Calculated properties

At the rVV10 level, GaSb3Se3Te3 in Pm shows a ΔHf of -0.18 eV atom⁻¹.

When unstrained TaS2 (2H, P63/mmc) is measured, the highest zone-centre phonon is 400 cm⁻¹ (Raman spectroscopy). At the r2SCAN+D3(BJ) level, TaS2 in P-3m1 (fixed TaSe2 cell) (remark: without LO-TO splitting) shows a highest Γ-point phonon frequency of 357 cm⁻¹.

At the DFT-HSE06 level, Hg6SSe5 in P3m1 shows a calculated electronic band gap of 0.00 eV.

According to PET-OMAD-S (machine-learned potential), InGa2AlAs4 in I-4 has an arithmetic mean of the Voigt and Reuss shear moduli of 32.02 GPa, an E_Hill of 81.81 GPa, a second-order elastic constant C11 of 89.69 GPa, a second-order elastic constant C12 of 47.78 GPa, a second-order elastic constant C13 of 47.20 GPa and a second-order elastic constant C33 of 87.89 GPa.